DFT results

crystal & space group & system & measured & functional & work function φ [eV] \\
\hline
hexagonal CdSc₃ & P6₃/mmc & (0001) face, 10.4-Å-thick slab & - & PBE & 3.70 \\
tetragonal Ti₂CN & P4/mmm & (110) face, 4.2-Å-thick slab & - & PBE & 3.06 \\
monoclinic Co₄Ru & C2/m & (001) face, 5.3-Å-thick slab & - & PBEsol & 4.39 \\
tetragonal Al₂RhRu & P4/mmm & (110) face, 4.2-Å-thick slab & - & r²SCAN & 4.79 \\
trigonal NbS₂ & P3̄m1 & 2D sheet, 2 layers thick & - & rSCAN & 5.56 \\
tetragonal NiCoSi₄ & P4/mmm & (101) face, 6.2-Å-thick slab & - & PBE & 4.89 \\
L12 Tl₃La & Pm3̄m & (111) face, 5.5-Å-thick slab & - & PW91 & 3.35 \\
hexagonal Ni₃N & - & (112̄0) face, 6.9-Å-thick slab & - & PBEsol & 4.34 \\
FeCoNi & - & (001) film, about 12 Å thick (on the ordered crystal's own axes), with Ru for the outermost Fe & - & PBE & 5.19 \\
W3Mo2 & C2/m & (001) surface, 14.9 Å film & - & r²SCAN & 3.79 \\
tetragonal TiHf₂C₂O & I4/mmm & (110) face, 6.8-Å-thick slab & - & PBEsol & 3.20 \\
hexagonal WN & P6₃mc & (101̄0) face, 10.0-Å-thick slab & WN (phase not stated): work function = 5 eV (capacitor top electrode material) & PBE & 4.96 \\
marcasite-type RuAs₂ & - & (100) face, 5.4-Å-thick slab & - & PBE & 4.64 \\
LaRu2P2 & I4/mmm & (101) surface, 7.5 Å film & - & PBEsol & 4.71 \\
MnP-type PdGe & Pnma & (010) face, 5.4-Å-thick slab & - & PBEsol & 4.50 \\
hcp Cu & - & (112̄0) face, 3.8-Å-thick slab & Cu (fcc, Fm-3m): work function = 4.6 eV & PBE & 4.55 \\
Ag2Ni3Sn2 & Cm & (010) surface, 6.0 Å film & - & r2SCAN+rVV10 & 4.51 \\
cubic Ta & Im3̄m & (111) face, 13.3-Å-thick slab & work function = 4 eV (single crystal, (111) face, linear temperature fit extrapolated to 0 K, thermionic emission) & LDA & 4.06 \\
rhombohedral Al₃Ag & R3̄m & (010) face, 4.3-Å-thick slab & - & vdW-DF-C09 & 4.25 \\
PtTe2 & P-3m1 & (10-10) surface, 14.0 Å film & PtTe2 (1T, P-3m1): work function = 4.65 eV (single crystal, (001) face, ultraviolet photoelectron spectroscopy) & r2SCAN+SOC & 4.92 \\
orthorhombic Nb₂TiCN₂ & Imm2 & (010) face, 4.3-Å-thick slab & - & optB88-vdW & 3.39 \\
TiAl & P4/nmm & (100) surface, 9.8 Å film & - & r²SCAN & 3.47 \\
tetragonal CuO & P4₂/mmc & (101) face, 5.1-Å-thick slab & CuO (C2/c): work function = 5.34 eV (photoelectric threshold of semiconductor, surface possibly not fully clean) & PBE+D3(BJ) & 5.62 \\
B1 VC & - & (001) face, 4.1-Å-thick slab & VC (Fm-3m): work function = 3.85 eV (298 K) & WC & 4.01 \\